| Formula | Space group | System | Method | Remark | Result | experimental value |
|---|---|---|---|---|---|---|
| HfRh3 | Pm-3m | - | r2SCAN0 | - | Debye temperature 444 K | Debye temperature 400 K (calorimetric, annealed 3 h at 1700 C) |
| LiCrGe2O6 pyroxene | - | - | AM05 | - | site-resolved spin magnetic moment of Cr 2.29 μB | ordered moment 2.33 μB (monoclinic pyroxene, low-temperature, powder, for Cr, neutron diffraction) |
| NbS2Cl2 | C2/m, no. 12 | - | MS2 | - | V/N 24.0 Å3/atom | volume 21.90 Å³/atom (diffraction) |
| fcc PdH | - | - | r2SCANh | - | enthalpy of formation -0.09 eV atom⁻¹ | - |
| L21 Ru2VSi | - | - | DFT (LDA) | in its own antiferromagnetic order | magnetic moment 0.00 μB per atom | - |
| hcp Tm | P63/mmc, no. 194 | - | DFT-r2SCAN | - | second-order elastic constant C44 33.0 GPa; second-order elastic constant C66 30.8 GPa | C44 28.2 GPa (ultrasonic velocities at room temperature) |
| Mn4Nb2O9 (manganese niobium oxide) | P-3c1, no. 165 | - | HSEsol | - | calculated Eg (direct) 3.48 eV | - |
| O'3-NaNiO2 | C2/m, no. 12 | - | BLYP | - | V/N 10.6 Å3/atom | volume 9.98 Å³/atom (diffraction) |
| dolomite (CaMg(CO3)2) | - | - | DFT-r2SCAN | - | V/N 10.6 Å3/atom | volume 10.67 Å³/atom (297 K, diffraction) |
| perovskite PrScO3 | - | - | PBE+D3 | - | low-frequency dielectric constant 25.6 | PrScO3 (Pnma): static permittivity 29 (film, along b, microwave microscopy) |
| BaIn2O4 (barium indium oxide) | P21/c, no. 14 | - | B3LYP | - | calculated Eg (direct) 2.95 eV | band gap 2.8 eV (monoclinic, powder, diffuse reflectance) |
| LiSrAl3N4 | P-1 | on the r2SCAN structure | QSGW with the vertex | - | calculated bandgap 5.51 eV | optical gap 4.7 eV |
| EuIrGe3 | I4mm | - | B3LYP | - | isotropic shear modulus 38.5 GPa; aggregate Young's modulus 100 GPa; ν (polycrystalline) 0.298; second-order elastic constant C11 147 GPa; second-order elastic constant C12 40.5 GPa; second-order elastic constant C13 54.9 GPa | - |
| Heusler Mn2VGa | Fm-3m, no. 225 | - | DFT-PBE | - | lattice parameter a 5.815 Å | a = 5.905 Å (polycrystal, X-ray diffraction) |
| cotunnite-type PbBr2 | Pnma | - | DFT (LDA) | - | V/N 28.3 Å3/atom | volume 30.34 Å³/atom (diffraction) |
| Ba4Ru3O10 | Cmce | - | PBE0 | - | V/N 14.7 Å3/atom | - |